Calculated properties

| Formula | Symmetry | Case | Functional | Remark | Result | expt. |
|---|---|---|---|---|---|---|
| BaCl₂ | - | (10-10) thin film, approximately 14 Å thick | DFT (PBEsol) | - | calculated smallest direct gap 4.592 eV | - |
| SnCuO₂ | #99 | nanosheet, number of layers: 3 | DFT (PBEsol) | doubtful: it includes the strain energy of another functional's geometry | cleavage energy 0.08 J/m2 | - |
| Cd₄Se₃S | #215 | - | DFT (PBE) | - | volume 29.2 Å³/atom | - |
| NaLiY₂S₄ | #12 | - | DFT (PBEsol) | - | calculated widest gap near the Fermi level 2.038 eV; calculated gap between filled and empty levels 2.038 eV | - |
| Li₂Sr₂CTe(100) slab | #31 | 4.1 Å slab | DFT (PBEsol) | - | surface energy 0.45 J/m2 | - |
| Na₃PSe₄(100) slab | #114 | 11.1 Å slab | MACE-MPA-0+D3(BJ) (machine-learned potential) | - | surface energy 0.46 J/m2 | - |
| LaGaO₃ | #74 | - | MACE-MPA-0 (machine-learned potential) | - | volume 12.1 Å³/atom | LaGaO3 (Pnma): volume = 11.74 Å³/atom (diffraction) |
| Zr₃GeO₈ | #121 | point defect Ge_{Zr}× (8-fold site), 24-atom supercell, referenced to the pure elements | DFT (PBEsol) | doubtful: it includes the strain energy of another functional's geometry | defect formation energy 8.29 eV | - |
| SrCd2P2 | - | (0001) film, about 15 Å thick (on the ordered crystal's own axes), with Mg for the outermost Cd | DFT (PBE) | - | mean distance to the nearest neighbour 2.726 Å; height between the outermost atoms 12.36 Å; distance from a replaced site to the nearest atom of the rest of the film 2.588 Å | - |
| TiOCl | #59 | nanosheet, number of layers: 2 | r²SCAN+rVV10 | - | density of states within about 0.2 eV of the Fermi level 0.498 states/eV per atom | - |
| MgO(110) slab | - | 10.4 Å slab | PBE+D3(BJ) | doubtful: it includes the strain energy of another functional's geometry | surface energy 2.85 J/m2 | MgO (Fm-3m): mean surface energy = 1.04 J/m² (total surface energy, extrapolated to 0 K, heat of solution) |
| Cr₂O₃ | #167 | - | PW91 | - | largest spin moment on one atom 2.573 μB | ordered moment = 2.76 μB (for Cr, extrapolated to 0 K) |